InAl2As3 in Cc, germanium on the indium site (Ge_In), sublattice concentration 1/8 by HSE06 → computed width of the largest electronic gap close to EF 1.396 eV, computed energy separation between the highest filled and lowest empty states 0.000 eV
ZnIn8, (100) thin film, parent-cubic {110} orientation, thickness of about 10 Å, with replacement of the outermost indium by mercury by mTASK → WF 3.79 eV
BaMnS2O8 in P321, neutral oxygen interstitial (O_i), 36-atom cell, chemical potentials of the pure elements by r²SCAN+rVV10 (remark: doubtful: it includes the strain energy of another functional's geometry) → E_form 2.01 eV
Ti3AlC in Pm-3m by r2SCAN → lattice parameter a 4.167 angstrom [experiment: a = 4.16 Å (perovskite)]
monoclinic zirconium(IV) oxide in P21/c by r²SCAN+rVV10 → computed width of the largest electronic gap close to EF 4.152 eV, computed energy separation between the highest filled and lowest empty states 4.152 eV [experiment: band gap = 5.5 eV]
SrPb2TeSe2 in Imm2 by PBEsol (remark: doubtful) → me* 0.22 mₑ
CaCuAs in P31m, neutral calcium vacancy defect (v_Ca), 27-site supercell by r2SCAN → avg. 1NN radial relaxation around the defect (+ outward, − inward) -0.056 angstrom, largest atomic shift in the host crystal 0.166 angstrom
LaIr2B2N in I4/mmm, phosphorus on the nitrogen site (P_N), sublattice concentration 1/5 by HSE06 → N(E) within ~0.4 eV of EF 0.095 states/eV per atom
Pd4SiP in I41/amd, (110) surface, film thickness 8.0 Å by MS-PBEl (remark: doubtful) → N(E) within ~0.2 eV of EF 0.397 states/eV per atom
C15 NbCr2 in Fd-3m, vanadium on the chromium site, sublattice concentration 1/16 by HISS → N(E) within ~0.4 eV of EF 0.518 states/eV per atom
NiZn2O4 in Imma, cadmium on the zinc site (Cd_Zn) (6-fold site), sublattice concentration 1/8 by LDA → N(E) within ~0.4 eV of EF 0.402 states/eV per atom, total spin moment ms of the cell 0.000 Bohr magnetons, max. atomic spin moment ms 0.000 Bohr magnetons
Co5Pt3Pd2 in P4/mmm by PET-OMat-S (machine-learned potential) → elastic tensor component C44 111.2 GPa, polycrystalline Poisson's ratio ν (Hill average) 0.250
Sc3ZrSb2 in P-4m2, neutral scandium antisite on the zirconium site (Sc_Zr), 24-atom cell, chemical potentials of the pure elements by MACE-MPA-0 (machine-learned potential) → E_form -0.11 eV
AuGeAs2 in I-42d, neutral gold vacancy defect (v_Au), 32-atom cell, chemical potentials of the pure elements by PET-OMat-S (machine-learned potential) → E_form 1.04 eV
neptunium diboride in P6/mmm, neutral boron vacancy defect (v_B), B-rich case, periodic cell with 24 atoms by LDA → E_form 3.31 eV
ordered Sn0.0625Ge0.875Si0.0625 in P3m1 by r²SCAN-L (remark: doubtful: it includes the strain energy of another functional's geometry) → formation energy per atom 0.03 eV atom⁻¹